DFT results

[OFR2] α-SnSe, +3.38% shear strain between [010] and [001]: harmonic mean of the directional hole effective masses = 0.317 m_0; vs measured: unstrained SnSe (Pnma): hole mass 0.35 m_e (photoemission)
[HSE06 hybrid DFT] tetragonal Au2AgAsTe4 (I-42m): computed bandgap energy = 0.00 eV
[GFN1-xTB (tight binding)] monoclinic ordered Ga0.25Al0.75P0.75As0.25 (Pm): mean atomic volume = 21.7 Å³ per atom
[OFR2] FeIr4Si2 (R-3m): mean atomic volume = 13.8 Å³ per atom